First-principles data

* pyrite-type rhodium dioxide: r²SCAN E_f -0.89 eV/atom [measured: RhO2 (P42/mnm): formation enthalpy -245 kJ/mol (extrapolated from measurements at 850 to 1,050 K, at 298 K, from a solid-state electrochemical cell's emf)]
* tetragonal YAgTe2 in P-421m: GGA-PBEsol E_f -0.91 eV/atom